First-principles data

formula; space group; functional; calculated band gap [eV]; measured
PbHgF4; P4/mmm, No. 123; HSE06 hybrid DFT; 3.25; -
Cs2SnI2Br4; I4/mmm, No. 139; HSEsol; 1.70; Cs2SnI2Br4 (alloy, Fm-3m): optical gap 1.63 eV (film, UV-vis-NIR absorption edge)